First-principles data

## GaAl2AsSb2 (P3m1)
LDA results
volume: 26.1 Å³/atom

## Pb3 Si2 Sn3 (Pmm2, #25), 1 GPa
r2SCAN results
volume: 32.7 Å³/atom

## Cu1 Ga1 Ni1 Pd1 (F-43m, #216), 2.5 GPa
LDA results
volume: 12.0 Å³/atom

## Si1 Ti1 V1 (R3m, #160), 6 GPa
r2SCAN results
volume: 15.0 Å³/atom

## Pb1 S1 Te3 (Cm, #8)
LDA results
volume: 30.2 Å³/atom

## As1 Ga1 In1 Sb1 (Pmm2, #25)
PBE results
volume: 29.7 Å³/atom

## orthorhombic LaScO3 (Pnma), +1% biaxial strain in the (001) plane
PBEsol results
volume: 13.3 Å³/atom
experiment: unstrained LaScO3 (Pnma): volume = 13.31 Å³/atom (diffraction)

## C3 Ge3 Si5 Sn1 (P3m1, #156)
PBEsol results
volume: 16.4 Å³/atom

## Fe2 O8 Si2 Sr1 (P-3, #147)
PBE+U results
volume: 15.1 Å³/atom

## NbWO5 (Amm2), -2.4% biaxial strain in the (001) plane
PBE results
volume: 13.3 Å³/atom

## Ge1 Si1 (Cc, #9)
Tersoff (force field) results
volume: 21.3 Å³/atom

## Al1 As2 In2 Sb1 (Imm2, #44)
CHGNet 0.3.0 (machine-learned potential) results
volume: 29.5 Å³/atom

## N4 Ta1 Ti1 W2 (P3m1, #156), 4.5 GPa
PET-OMAD-S (machine-learned potential) results
volume: 11.7 Å³/atom

## Hg2PCl (P3m1)
PET-OMat-S (machine-learned potential) results
volume: 30.0 Å³/atom

## C1 Hf1 N5 W5 (P3m1, #156)
PBE results
volume: 10.6 Å³/atom

## Fe2 O1 Se1 (R-3m, #166)
PBEsol results
remark: not the ground state
volume: 12.3 Å³/atom

## Fe1 Ni1 Pt2 (Cmmm, #65), (001) biaxial strain, ε = +2%
EAM (force field) results
volume: 12.9 Å³/atom

## Ti3W3Al2C4 (P3m1)
PBEsol results
volume: 12.2 Å³/atom

## In1 N5 Sc4 (I4/m, #87)
PBEsol results
volume: 11.4 Å³/atom

## Co6 Ta1 W1 (P-6m2, #187)
r2SCAN results
volume: 11.4 Å³/atom

## bcc Fe (Im-3m)
PBEsol results
volume: 10.8 Å³/atom
experiment: volume = 11.78 Å³/atom (diffraction)

## F2 Na4 Se2 Sr1 (P4/mmm, #123)
PBE+D4 results
volume: 27.9 Å³/atom

## As1 B2 Sb1 (R3m, #160)
MACE-MPA-0+D3(BJ) (machine-learned potential) results
volume: 15.8 Å³/atom

## F1 O7 V3 (Cmmm, #65)
PBE+U results
volume: 10.6 Å³/atom